Simulation summary

[DFT (PBEsol)] KBSe2 [Cm], at 5 GPa: calculated band gap = 0.00 eV
[GW (G0W0 from PBE)] hexagonal GaP: calculated direct band gap = 1.912 eV; vs experimental value: GaP (P63mc): band gap 2.19 eV (nanostructure, film, 10 K, photoluminescence excitation)
[r2SCAN+rVV10] SiGe [P6_3/mmc, hexagonal]: density of states within about 0.2 eV of the Fermi energy = 0.346 states/eV per atom
[HSE06 hybrid DFT] FeTeS [Pmn21]: calculated direct band gap = 1.444 eV